BaSrHf2O6 (Fm-3m) by DFT (PBE) => ρ 7.758 g/cm3, average distance from each atom to its closest neighbor 2.258 Å, lattice constant a 8.342 Å, ⟨dNN⟩ (Hf site, 6-fold coordination) 2.085 Å
PbTi2SnO6 (R32) by SevenNet-0 (machine-learned potential) => E_f -2.28 eV atom⁻¹
NiPt3Ge2Si2 (No. 6) by DFT (PBEsol) => shortest Si–neighbor distance in the first coordination shell 2.346 Å, d_max from Si to its first coordination shell 2.834 Å
AlInScN3 (No. 44) by DFT-LDA (remark: doubtful: it includes the strain energy of another functional's geometry) => E_f -1.40 eV atom⁻¹
NbLi7O6 (No. 146), biaxially strained by +2% in the (0001) plane, cell otherwise fixed by DFT (PBEsol) => orientationally averaged effective hole mass (harmonic average) 1.204 m_0, ΔE vs. the undeformed cell 4.800 meV per atom, avg. in-plane stress (+ = tension) 4.022 GPa
rock-salt AgCl (Fm-3m), -0.8% uniaxial strain along [001] by DFT (PBE) (remark: without LO-TO splitting) => highest-frequency Γ mode without LO–TO splitting 103 cm-1; vs measured: unstrained AgCl (Fm-3m): highest zone-centre phonon 119 cm⁻¹ (25 K, far-infrared reflection)
hexagonal HgO, ε = +1.5% along [1-100], all other strain components zero by r2SCAN+D3(BJ)-ATM => ΔE vs. the undeformed cell 0.630 meV per atom, σ (uniaxial, tension positive) 0.807 GPa
AlPN2, 2D slab, isotropic in-plane strain of +0.8% by DFT (PBE) => average distance from each atom to its closest neighbor 1.732 Å, distance between the outermost atomic planes 3.558 Å, shortest P–neighbor distance in the first coordination shell 1.653 Å, d_max from P to its first coordination shell 1.786 Å
Pb2Cs2Cl3Br3 (No. 115), under biaxial strain of -1% in the (001) plane by optB88-vdW => me* 0.24 m_0
AgZn2Sn (F-43m) by DFT (PBEsol) => average vF 11.05 10⁵ m/s
Sn3Si5 (No. 6) by DFT (PBE) => incompressibility 61 GPa
Ba2RuSnO6 (P4/mmm) by SevenNet-0 (machine-learned potential) (remark: not the ground state; without LO-TO splitting) => highest-frequency Γ mode without LO–TO splitting 620 cm-1
Al2Ti8C3N3 (No. 156) by DFT (PBE) => E_f -1.16 eV atom⁻¹
rock-salt NiO, under biaxial strain of -2% in the (001) plane by DFT (PBEsol) (remark: not the ground state) => calculated electronic band gap 0.00 eV; vs measured: unstrained NiO (Fm-3m): band gap 4.2 eV (probably from optical gap)
In5AlN6 (P-4m2), +1.5% biaxial strain in the (001) plane by PBE+D3(BJ) => calculated electronic band gap 0.00 eV
GeSiN2O (No. 4), under biaxial strain of +1.5% in the (010) plane by DFT (PBEsol) => lattice constant a 5.453 Å, cell length b 4.969 Å, unit cell dimension c 5.469 Å, ρ 3.632 g/cm3, average distance from each atom to its closest neighbor 1.704 Å, shortest Si–neighbor distance in the first coordination shell 1.640 Å